At the r2SCAN level, cubic CdHF (space group F-43m, No. 216) shows a mean atomic volume of 12.4 Å^3/atom.
At the SevenNet-0 (machine-learned potential) level, orthorhombic Sc2In2AlN5 (space group Imm2, No. 44) shows a mean atomic volume of 11.6 Å^3/atom.
According to PBE, orthorhombic ZrWS2 (space group Pmm2, No. 25) has a mean atomic volume of 16.0 Å^3/atom.
According to PBE+D3(BJ), monoclinic zirconium disulfide (space group P21/c, No. 14) has a mean atomic volume of 19.7 Å^3/atom.
At the PET-OMat-S (machine-learned potential) level, orthorhombic GeSiO4 (space group Cmmm, No. 65) shows a mean atomic volume of 8.9 Å^3/atom.
At the PET-OMat-S (machine-learned potential) level, rhombohedral KO3Br (space group R3m, No. 160) (+1.6% uniaxial strain along [1-100]) shows a mean atomic volume of 19.0 Å^3/atom. Measurements on unstrained KO3Br (R3m) find a volume of 16.95 Å³/atom (diffraction).
According to PBE, hexagonal HfWN2 (space group P-6m2, No. 187) (-0.8% uniaxial strain along [0001]) has a mean atomic volume of 10.9 Å^3/atom.
According to PBE, tetragonal BaPbSn2O6 (space group P4/mmm, No. 123) has a mean atomic volume of 14.3 Å^3/atom.
According to r2SCAN+D3(BJ), trigonal SnZrS4 (space group P-3m1, No. 164) has a mean atomic volume of 22.8 Å^3/atom.
According to PBE, Mg17La2Mn4 (space group Cm) has a mean atomic volume of 22.6 Å^3/atom.
According to PBE, trigonal Ta2Nb2CN3 (space group P3m1, No. 156) (+1% biaxial strain in the (0001) plane) has a mean atomic volume of 11.0 Å^3/atom.
At the r2SCAN level, monoclinic TaNb3Se8 (space group P2/m, No. 10) shows a mean atomic volume of 22.5 Å^3/atom.
According to PBE, Pb4SeS3 (space group Pm-3m) (+2.4% biaxial strain in the (001) plane) has a mean atomic volume of 29.1 Å^3/atom.
According to PET-OMAD-S+D3(BJ) (machine-learned potential), trigonal InGa3SeS3 (space group P3m1, No. 156) (-2% uniaxial strain along [0001]) has a mean atomic volume of 21.7 Å^3/atom.
At the WC level, cubic Au3Cu (space group Pm-3m, No. 221) shows a mean atomic volume of 16.0 Å^3/atom. As measured, it has a volume of 15.58 Å³/atom (diffraction).
According to LDA, LaIrGe3 (space group I4mm) (at 4 GPa) has a mean atomic volume of 18.6 Å^3/atom.
At the rigid-ion Morse (force field) level, tetragonal germania (+0.75% uniaxial strain along [110]) shows a mean atomic volume of 9.4 Å^3/atom. Experimentally, unstrained GeO2 (P42/mnm) has a volume of 9.23 Å³/atom (diffraction).
At the PBE level, trigonal Ga3AsSb2 (space group P3m1, No. 156) shows a mean atomic volume of 28.0 Å^3/atom.
At the PBEsol level, hexagonal strontium disilicide (space group P6/mmm, No. 191) shows a mean atomic volume of 22.0 Å^3/atom. When SrSi2 (P4132) is measured, the volume is 23.26 Å³/atom (diffraction).
At the PBE level, monoclinic Au2AsPO8 (space group C2, No. 5) (+1% biaxial strain in the (001) plane) shows a mean atomic volume of 16.1 Å^3/atom.
According to PBEsol, trigonal In2AlAs2Sb (space group P3m1, No. 156) (at 6 GPa) has a mean atomic volume of 25.9 Å^3/atom.
According to PBE, monoclinic IrRu7Ge2Si6 (space group Pm, No. 6) has a mean atomic volume of 14.0 Å^3/atom.
According to PET-OMat-S (machine-learned potential), Zn4S2SeTe (space group P3m1) (+1.5% uniaxial strain along [0001]) has a mean atomic volume of 23.5 Å^3/atom.
According to PBE, orthorhombic HoCr2Al10 (space group Cmcm, No. 63) has a mean atomic volume of 16.5 Å^3/atom.
According to PBEsol, HfZrTiO6 (space group P3m1) has a mean atomic volume of 10.2 Å^3/atom.
At the r2SCAN level, orthorhombic ZrTi3O8 (space group C222, No. 21) shows a mean atomic volume of 12.2 Å^3/atom.
According to PET-OMat-S (machine-learned potential), CaCdC2O6 (space group R-3) (+1% biaxial strain in the (10-10) plane) has a mean atomic volume of 12.5 Å^3/atom.
According to PBEsol, trigonal Ga3AlN4 (space group P3m1, No. 156) has a mean atomic volume of 11.1 Å^3/atom.
According to PET-OMat-S (machine-learned potential), rhombohedral Ni4GeSi3 (space group R3, No. 146) (-1.2% biaxial strain in the (0001) plane) has a mean atomic volume of 11.8 Å^3/atom.
At the PBE+D3(BJ) level, trigonal Mo2Ti2S7Se (space group P3m1, No. 156) shows a mean atomic volume of 18.1 Å^3/atom.
At the PBEsol level, tetragonal lead hafnate (space group P4mm, No. 99) shows a mean atomic volume of 14.0 Å^3/atom. In experiments on PbHfO3 (Pbam), the volume is 14.10 Å³/atom (100 K, diffraction).
At the PW91 level, Na (space group Im-3m) (at 2 GPa) shows a mean atomic volume of 30.7 Å^3/atom. Experimentally, Na (Im-3m) at ambient pressure has a volume of 39.49 Å³/atom (293 K, diffraction).